| formula | symmetry | case | functional | remark | result | experimental value |
|---|---|---|---|---|---|---|
| ScHfRhZn | F-43m | - | HISS | - | near-Fermi-level density of states (DOS, window half-width ≈ 0.4 eV) 0.377 states/eV per atom | - |
| potassium sodium mercury arsenide K2Na2HgAs2 | R-3m, rhombohedral | (11-20) surface plane, 8.0 Å film | BLYP | doubtful: it includes the strain energy of another functional's geometry | surface energy γ 0.28 J/m² | - |
| Sn3Si3N8 | C2, monoclinic | Al-for-Si substitution (site 2 of 2), 1 in 6 | DFT-PBEsol | - | net spin magnetisation per cell 0.999 μ_B; largest atomic spin magnetic moment 0.114 μ_B | - |
| RhPt2Ga2 | P-3m1 | (0001) surface, 10.4 Å film | DFT (LDA) | doubtful: it includes the strain energy of another functional's geometry | surface energy γ 1.59 J/m² | - |
| Hg7Se3Te4 | Cm, monoclinic | Ag-for-Hg substitution (site 6 of 7), 1 in 21 | DFT-PBEsol | - | ΔE_sub 0.53 eV | - |
| SiSe | Cmc21, orthorhombic | 2D sheet, 1 layer | HISS | - | electron effective mass 0.30 m_e | - |
| magnesium platinum silicide MgPtSi | Pnma, orthorhombic | Al-for-Si substitution, 1 in 16 | PET-OMat-S (machine-learned potential) | - | ΔE_sub -0.29 eV | - |
| Pd5Zn4Al | P4/mmm | - | DFT-PBEsol | - | near-Fermi-level density of states (DOS, window half-width ≈ 0.2 eV) 0.305 states/eV per atom; elastic tensor component C11 165.6 GPa; elastic tensor component C12 189.6 GPa; elastic tensor component C13 144.6 GPa; elastic tensor component C33 219.8 GPa; elastic tensor component C44 81.58 GPa | - |
| intermetallic Au5Cu4 | I4/mmm, tetragonal | (001) surface plane, 3.6 Å film | DFT-r2SCAN | - | work function 4.78 eV | - |
| SrNiCu2 | R3m | neutral Sr vacancy, 32-atom cell | r²SCAN+rVV10 | - | near-Fermi-level density of states (DOS, window half-width ≈ 0.4 eV) 0.491 states/eV per atom | - |
| intermetallic Fe15Pd | Pm-3m, cubic | neutral Fe vacancy defect (site 1 of 4), 32-atom cell | DFT (LDA) | - | near-Fermi-level density of states (DOS, window half-width ≈ 0.4 eV) 1.100 states/eV per atom; spin polarization ratio near the Fermi energy 13.88 %; net spin magnetisation per cell 62.96 μ_B; largest atomic spin magnetic moment 2.310 μ_B | - |
| MnAlSi | P4/nmm | (001) surface, 11.4 Å film | MS-B86bl | - | net spin moment 0.67 Bohr magnetons per atom | - |
| barium silicide Ba2Si | Pnma, orthorhombic | (001) surface plane, 10.0 Å film | vdW-DF3-opt1 | - | ionisation energy 2.31 eV | - |
| francium scandium selenide FrScSe2 | P63/mmc, hexagonal | - | PET-MAD-S 1.6 (machine-learned potential) | - | volume per atom 30.4 Å³ per atom | - |
| U2SbN2 | I4/mmm | - | DFT-PBEsol | - | lattice parameter along the a axis 3.818 angstrom; c lattice constant 12.10 angstrom | a = 3.894, c = 12.337 Å (diffraction) |
| intermetallic RuCo5Cu2 | P-6m2, hexagonal | Au-for-Cu substitution, 25% Au | DFT-r2SCAN | - | lattice parameter along the a axis 2.568 angstrom; c lattice constant 16.67 angstrom; mean dopant–neighbour distance over the 12 closest atoms 2.721 angstrom; per-atom volume change ΔV/V0 4.108 % | - |
| scandium aluminum nitride Sc2AlN3 | C2/m, monoclinic | - | MACE-MPA-0 (machine-learned potential) | - | enthalpy of formation -1.65 eV atom⁻¹ | - |
| Ba3In3Ga2 | P63/mmc | - | DFT-r2SCAN | - | near-Fermi-level density of states (DOS, window half-width ≈ 0.4 eV) 0.478 states/eV per atom | - |
| InAl4N2P3 | R3m, rhombohedral | (11-20) surface plane, 3.6 Å film | DFT-PBEsol | - | ionisation energy 5.60 eV | - |
| intermetallic TiTaMo3 | Fmm2, orthorhombic | (110) surface plane, 10.4 Å film | EAM (force field) | - | surface energy γ 2.29 J/m² | - |
| nickel mercury fluoride NiHgF6 | R-3, rhombohedral | Cd-for-Hg substitution, 1 in 4 | DFT-r2SCAN | doubtful | calculated max. energy gap near EF 1.694 eV; calculated energy gap between occupied and unoccupied states 1.694 eV | - |
| CoTeBr | Cm | Cl substituting for Te, 1 in 12 | DFT-r2SCAN | doubtful: it includes the strain energy of another functional's geometry | ΔE_sub -0.60 eV | - |
| intermetallic Co3Ga4 | R-3m, rhombohedral | - | r²SCAN+rVV10 | - | volume per atom 12.6 Å³ per atom | - |
| intermetallic Pd2Cu2Sn | C2/m, monoclinic | (110) surface plane, 10.1 Å film | mBEEF | doubtful | near-Fermi-level density of states (DOS, window half-width ≈ 0.2 eV) 0.405 states/eV per atom | - |